Calculated properties

We ran rVV10 on CoAgAl2 (P4/mmm) and found that its atomic volume is 14.3 Å^3/atom.
When Sr3Ni2O5 (Cm) is calculated with PBE+U, the formation energy per atom is -2.22 eV atom⁻¹.
When BeZnSeTe (P3m1) is calculated with PBE, the formation energy per atom is -0.47 eV atom⁻¹.
When GeSi2O6 (C2) (+2% biaxial strain in the (001) plane) is calculated with r2SCAN, the conduction-band effective mass is 0.52 m₀.
Experiment gives H2NiO2 (P-3m1) a band gap of 3.5 eV (powder, UV-Vis diffuse reflectance edge). We ran HSE06 on beta-H2NiO2 and found that its theoretical E_gap is 4.57 eV.
We ran MACE-MPA-0 (machine-learned potential) on a sheet of TiZrPtS6 and found that its formation energy per atom is -0.95 eV atom⁻¹.
We ran PBEsol on alpha-Nb2C (#62) and found that its longest Nb–X distance (X = first-shell neighbor) is 2.218 angstrom.
We ran GFN1-xTB (tight binding) on ordered Sn0.25Ge0.75 (#156) (-0.5% uniaxial strain along [0001]) and found that its atomic volume is 26.2 Å^3/atom.
We ran PBEsol on ordered AlP0.5As0.5 (#156) and found that its lowest zone-center optical phonon frequency (negative if imaginary) is 46.87 cm⁻¹, its orientationally averaged electronic relative permittivity εr,∞ is 8.961 and its orientationally averaged refractive index in the long-wavelength limit is 2.994.
When YScN2 (#10) is calculated with PET-OMAD-S (machine-learned potential), the B0 is 177 GPa.
When Pt2Ti2GeSi (#160) (-1% biaxial strain in the (11-20) plane) is calculated with PW91 (remark: doubtful), the conduction-band effective mass is 0.53 m₀.
We ran PBE on HfVN2 (P4/mmm) (remark: doubtful) and found that its electron spin polarization in an energy window around EF is 51.16 % and its largest on-site spin moment is 1.252 μ_B.